cubic perovskite KMgF3 [Pm-3m] by GW (G₀W₀@PBE) -> calculated smallest direct gap 11.38 eV
HfZrTi2O8 [Pm], +2% uniaxial strain along [001] by HSE06 -> calculated smallest direct gap 5.060 eV
NaNbO3 [R3m], +1.5% biaxial strain in the (0001) plane, other dimensions held by HSE06 -> calculated smallest direct gap 4.971 eV; vs measured: unstrained NaNbO3 (Pbcm): smallest direct gap 4.45 eV (295 K, spectroscopic ellipsometry)
Mo2Si6W [C222, #21], +1% uniaxial strain along [100] by HSE06 (remark: doubtful: the step to a band edge, which was taken from another method's bands, may not hold here) -> calculated smallest direct gap 1.008 eV
ordered GeS0.25Se1.75 [C2, #5], +1% biaxial strain in the (010) plane by HSE06@PBE -> calculated smallest direct gap 2.744 eV
half-Heusler HfNiSn by GW (G₀W₀@PBEsol) -> calculated smallest direct gap 1.798 eV
BiS3Sb [R3m, #160] by r2SCAN -> calculated smallest direct gap 0.584 eV
O2PbZn [P3m1, #156], at 0.5 GPa by PBE -> calculated smallest direct gap 1.296 eV
MgAgAs-type AuScSn by HSE06 -> calculated smallest direct gap 1.730 eV
Ba2HfO6Zr [P4/mmm, #123], +4.5% uniaxial strain along [100] by PBEsol -> calculated smallest direct gap 2.989 eV
PbTe4Zn3 [P3m1, #156] by PBEsol -> calculated smallest direct gap 1.067 eV
ordered SnS1.75Se0.25 [Pm, #6], +1.5% uniaxial strain along [100] by HSE06@PBE -> calculated smallest direct gap 1.613 eV
CaHBr [P4/nmm] by GW (G₀W₀@PBE) -> calculated smallest direct gap 6.190 eV
PtS4Zr [P2/m, #10] by HSE06@PBE -> calculated smallest direct gap 1.672 eV
Cu2Al2SbPCl2 [C2], +1.6% biaxial strain in the (100) plane by HSE06 -> calculated smallest direct gap 2.340 eV
AsF6Li [R-3, #148] by r²SCAN+rVV10+SOC -> calculated smallest direct gap 6.776 eV
wurtzite GaN [P63mc, #186], -2.4% uniaxial strain along [1-100] by HSE06@PBE -> calculated smallest direct gap 3.161 eV; vs measured: unstrained GaN (hexagonal, P63mc): band gap 3.4 eV
AlBN2 [P3m1, #156] by HSE06@PBE -> calculated smallest direct gap 6.508 eV
Cd6S3Se2Te [P31m], -3% uniaxial strain along [1-100] by LDA -> calculated smallest direct gap 0.251 eV
HfO8SiSn2 [R3m, #160] by LAK -> calculated smallest direct gap 3.478 eV
LaScO3 [P3m1], at 3 GPa by HSE06 -> calculated smallest direct gap 5.388 eV; vs measured: LaScO3 (Pnma) at ambient pressure: band gap 6.0 eV (onset of optical conductivity)
O6SnSr2Zr [I4/m, #87] by mBJ -> calculated smallest direct gap 5.302 eV
Pt3GeO4 [Cm] by HSE06@PBE (remark: doubtful: the step to a band edge, which was taken from another method's bands, may not hold here) -> calculated smallest direct gap 0.652 eV
AlN4Sc2Y [R3m, #160] by HSE06+D3(BJ) -> calculated smallest direct gap 2.449 eV